With DFT (PBEsol), we obtain for MoPt2-type VPt₂ [No. 71] an electron-phonon resistivity at 300 K along the direction of highest conductivity of 7.61 micro-ohm cm, a resistivity anisotropy ρ_max/ρ_min of 4.49 and a resistivity of a square wire of width 8 nm at 300 K of 11.5 micro-ohm cm.
Calculations on ThGeSe [No. 139] with DFT (PBEsol) yield an electron-phonon resistivity at 300 K along the direction of highest conductivity of 20.73 micro-ohm cm, a resistivity anisotropy ρ_max/ρ_min of 4.47, a Ziman resistivity ρe-ph at T = 77 K of 5.81 micro-ohm cm, a phonon-limited temperature coefficient of resistivity α (300 K) of 0.34 % per K, an electron mean free time in the Drude model at 300 K of 10.7 fs and a DFT-PBEsol intraband plasma frequency of 4.04 eV.
Calculations on CaMgCd₂ [No. 225] with DFT (PBEsol) yield an electron-phonon resistivity at 300 K along the direction of highest conductivity of 14.82 micro-ohm cm, a resistivity anisotropy ρ_max/ρ_min of 1.00 and a resistivity of a square wire of width 8 nm at 300 K of 24.7 micro-ohm cm.
Calculations on BaRu2P2 [I4/mmm] with DFT (r2SCAN) yield an electron-phonon resistivity at 300 K along the direction of highest conductivity of 18.32 micro-ohm cm, a resistivity anisotropy ρ_max/ρ_min of 1.65, a r2SCAN electron-phonon resistivity at 77 K in the Ziman approximation of 2.85 micro-ohm cm, a r2SCAN relative temperature coefficient of the electron-phonon resistivity, d(ln ρ)/dT, at 300 K of 0.386 % per K, a r2SCAN Drude scattering time τ at 300 K of 20.7 fs and an intraband plasma energy at the r2SCAN level of 3.35 eV.
Calculations on SrAl₂SiP [No. 156] with DFT (PBEsol) yield an electron-phonon resistivity at 300 K along the direction of highest conductivity of 23.04 micro-ohm cm, a resistivity anisotropy ρ_max/ρ_min of 4.08, a Ziman resistivity ρe-ph at T = 77 K of 4.87 micro-ohm cm, a phonon-limited temperature coefficient of resistivity α (300 K) of 0.37 % per K, an electron mean free time in the Drude model at 300 K of 7.3 fs and a DFT-PBEsol intraband plasma frequency of 4.67 eV.
Calculations on NaAlGe [No. 129] with DFT (PBEsol) yield an electron-phonon resistivity at 300 K along the direction of highest conductivity of 91.23 micro-ohm cm, a resistivity anisotropy ρ_max/ρ_min of 24.77, a Ziman resistivity ρe-ph at T = 77 K of 24.71 micro-ohm cm, a phonon-limited temperature coefficient of resistivity α (300 K) of 0.36 % per K, an electron mean free time in the Drude model at 300 K of 10.0 fs and a DFT-PBEsol intraband plasma frequency of 1.91 eV.
Calculations on ThAuSn [No. 44] with DFT (PBEsol) yield an electron-phonon resistivity at 300 K along the direction of highest conductivity of 74.14 micro-ohm cm, a resistivity anisotropy ρ_max/ρ_min of 1.74, a Ziman resistivity ρe-ph at T = 77 K of 22.74 micro-ohm cm, a phonon-limited temperature coefficient of resistivity α (300 K) of 0.34 % per K, an electron mean free time in the Drude model at 300 K of 18.1 fs and a DFT-PBEsol intraband plasma frequency of 1.63 eV.
Calculations on Y₂SiI [No. 166] with DFT (PBEsol) yield an electron-phonon resistivity at 300 K along the direction of highest conductivity of 22.90 micro-ohm cm, a resistivity anisotropy ρ_max/ρ_min of 3.66, a Ziman resistivity ρe-ph at T = 77 K of 5.44 micro-ohm cm, a phonon-limited temperature coefficient of resistivity α (300 K) of 0.36 % per K, an electron mean free time in the Drude model at 300 K of 12.5 fs and a DFT-PBEsol intraband plasma frequency of 3.59 eV.
Calculations on LuRhIn₅ [No. 123] with DFT (PBEsol) yield an electron-phonon resistivity at 300 K along the direction of highest conductivity of 13.75 micro-ohm cm, a resistivity anisotropy ρ_max/ρ_min of 1.54, a Ziman resistivity ρe-ph at T = 77 K of 3.15 micro-ohm cm, a phonon-limited temperature coefficient of resistivity α (300 K) of 0.35 % per K, an electron mean free time in the Drude model at 300 K of 12.3 fs and a DFT-PBEsol intraband plasma frequency of 5.06 eV.
Calculations on Ca₂N [No. 164] with DFT (r2SCAN) yield an electron-phonon resistivity at 300 K along the direction of highest conductivity of 5.92 micro-ohm cm, a resistivity anisotropy ρ_max/ρ_min of 21.63, a r2SCAN electron-phonon resistivity at 77 K in the Ziman approximation of 0.76 micro-ohm cm, a r2SCAN relative temperature coefficient of the electron-phonon resistivity, d(ln ρ)/dT, at 300 K of 0.41 % per K, a r2SCAN Drude scattering time τ at 300 K of 68.5 fs and an intraband plasma energy at the r2SCAN level of 2.87 eV. In the lab, Ca2N (R-3m) shows a plasma energy of 2.78 eV (Drude-Lorentz fit to reflectivity).
Calculations on Zr3C2N [I4/mmm] with DFT (PBEsol) yield an electron-phonon resistivity at 300 K along the direction of highest conductivity of 14.58 micro-ohm cm, a resistivity anisotropy ρ_max/ρ_min of 1.04 and a resistivity of a square wire of width 8 nm at 300 K of 23.1 micro-ohm cm.
Calculations on LaInSb₂ [No. 63] with DFT (PBEsol) yield an electron-phonon resistivity at 300 K along the direction of highest conductivity of 15.63 micro-ohm cm, a resistivity anisotropy ρ_max/ρ_min of 23.08, a Ziman resistivity ρe-ph at T = 77 K of 6.25 micro-ohm cm, a phonon-limited temperature coefficient of resistivity α (300 K) of 0.34 % per K, an electron mean free time in the Drude model at 300 K of 9.9 fs and a DFT-PBEsol intraband plasma frequency of 4.07 eV.